Computed values

| compound | symmetry | system | method | result | experiment |
|---|---|---|---|---|---|
| cadmium indium selenide CdIn2Se4 | Aem2 | lattice fixed to that of ZnIn2Se4 | HSE06@PBE | calculated bandgap energy 1.44 eV | unstrained CdIn2Se4 (P-42m): band gap 1.55 eV (photocurrent spectral response in a photoelectrochemical cell) |
| manganese nitride MnN | I-4m2 | +1.5% isotropic strain within the (001) plane | LAK | net magnetization 0.00 μB per atom | - |